Task: estimate the PET-OMAD-S (machine-learned potential) result for trigonal IrRbTe2 (P-3m1) (remark: without LO-TO splitting).
Answer: maximum zone-center phonon frequency (no LO-TO splitting) 174 1/cm

As measured, GaP0.40Sb0.60 (alloy, zinc blende, F-43m) has a band gap of 1.04 eV (film, 300 K, spectroscopic ellipsometry).
Q: What does HSEsol give for Ga5P2Sb3 (I-4m2) (on the lattice of Al5P2Sb3)?
A: The computed band gap is 0.75 eV.

As measured, unstrained NiO (Fm-3m) has a volume of 9.12 Å³/atom (diffraction).
Task: estimate the r2SCAN meta-GGA result for rhombohedral nickel oxide (R-3m) (uniaxial [11-20] strain of -1.5%).
Answer: average volume per atom 9.0 Å³ per atom

Task: estimate the revTPSS result for monoclinic TlSeS (P21/c) (remark: doubtful: it includes the strain energy of another functional's geometry).
Answer: formation energy from the elements -0.01 eV per atom